Simulation summary

According to PBEsol, Pb8Se5STe2 (F222, #22) (remark: doubtful: the gap is so narrow that the bands may be crossed or inverted) has a calculated band gap of 0.06 eV.
At the HISS level, a (100)-cut slab of V4N3 (film thickness ~8 Å) shows a calculated band gap of 0.00 eV.
As measured, GeO2 (rutile, P42/mnm) has a band gap of 4.6 eV (single crystal, spectroscopic ellipsometry). According to HSE06, α-PbO2-type GeO2 (Pbcn) has a calculated band gap of 3.95 eV.
At the HSE06 level, Sr2Pd3Au3Ga2 (C2/m, #12) shows a calculated band gap of 0.00 eV.
Experiment gives LaLuO3 (perovskite, Pnma) an optical gap of 5.6 eV. At the PBEsol level, LaLuO3 (C2/m, #12) shows a calculated band gap of 3.75 eV.
According to r2SCAN, a (100) slab of KCaClBr2 (Cmcm, #63) (slab thickness = 8.4 Å) has a calculated band gap of 4.31 eV.
According to HSE12, CsVSSe2 (P-1, #2) has a calculated band gap of 1.16 eV.
At the AM05 level, a (100)-cut slab of Sr4Sb2N (about 10 Å thick, orientation given in the ordered crystal's axes, with bismuth in place of the outermost antimony) shows a calculated band gap of 0.00 eV.
At the r2SCAN level, a (010) slab of Ru3Co2Cu (Amm2, #38) (slab thickness = 6.6 Å) (remark: doubtful) shows a calculated band gap of 0.00 eV.
At the BEEF-vdW level, a (100) slab of MnCu4S5 (I-4, #82) (slab thickness = 4.0 Å) shows a calculated band gap of 0.00 eV.
At the r2SCAN level, TiPdNiSn (F-43m) shows a calculated band gap of 0.00 eV.
According to r2SCAN, a (11-20)-cut slab of SrCu3 (film thickness ~10 Å) has a calculated band gap of 0.00 eV.
At the PBEsol level, Ru2Ga (P21/m, #11) (remark: doubtful: it relaxed to a cell whose proportions differ from the given one's by over 8%) shows a calculated band gap of 0.00 eV.
At the LDA level, a (10-10) film of NiGe (about 10 Å thick, with Pd for the outermost Ni) shows a calculated band gap of 0.00 eV.
At the M05 level, Sc3AlAs4S16 (I-4) shows a calculated band gap of 3.27 eV.
At the sX-LDA level, a (10-10) slab of ZnPbF6 (R-3, #148) (slab thickness = 7.6 Å) shows a calculated band gap of 2.31 eV.
At the HISS level, a (100) slab of Hg2Zn3Se5 (Imm2, #44) (slab thickness = 8.2 Å) shows a calculated band gap of 2.39 eV.
At the HSE06 level, a (100) slab of Hf2CoGe2 (P4/mbm, #127) (slab thickness = 9.3 Å) shows a calculated band gap of 0.00 eV.
At the PBEsol level, a (001) slab of VNiGe (P21/m, #11) (slab thickness = 13.4 Å) shows a calculated band gap of 0.00 eV.
According to PBEsol, the (001) surface of CrBr2 (P42/mnm) (5.6 Å film) has a calculated band gap of 0.00 eV.
According to HSE06, Ti4NiPt (P4/mmm, #123) has a calculated band gap of 0.00 eV.
At the HISS level, a freestanding sheet of Zr2NbTe6 (C2/m, #12) (2L) shows a calculated band gap of 0.00 eV.
According to HSE06, Sc4Ga2Ge3O15 (Cc, #9) has a calculated band gap of 5.54 eV.
According to PBEsol, a (100)-cut slab of CaPt2Ga2 (about 8 Å thick, orientation given in the ordered crystal's axes, with strontium in place of the outermost calcium) has a calculated band gap of 0.00 eV.
According to r2SCAN+rVV10, Ti3Ru4Al (Fmmm, #69) has a calculated band gap of 0.00 eV.
At the r2SCAN level, a (100) slab of Zr2InAl (I-4m2, #119) (slab thickness = 8.3 Å) shows a calculated band gap of 0.00 eV.
At the PBEsol+SOC level, a (111) film of La6CSb2 (about 12 Å thick (on the ordered crystal's own axes)) shows a calculated band gap of 0.00 eV.
According to HSE06, a (100) slab of NaAlSe2 (I4/mcm, #140) (slab thickness = 15.1 Å) has a calculated band gap of 3.28 eV.
At the r2SCAN+D3(BJ) level, the (110) surface of Ge3Si (I-42d) (4.0 Å film, hydrogen-capped) shows a calculated band gap of 2.40 eV.
At the HSE06 level, a (110)-cut slab of Ba2AuP (about 8 Å thick, orientation given in the ordered crystal's axes, with antimony in place of the outermost phosphorus) shows a calculated band gap of 0.44 eV.
At the HSE06 level, a (0001) slab of hexagonal YH3O3 (slab thickness = 8.7 Å) shows a calculated band gap of 5.38 eV.
According to HSE06, BaSrRhO3 (C2/m, #12) has a calculated band gap of 0.00 eV.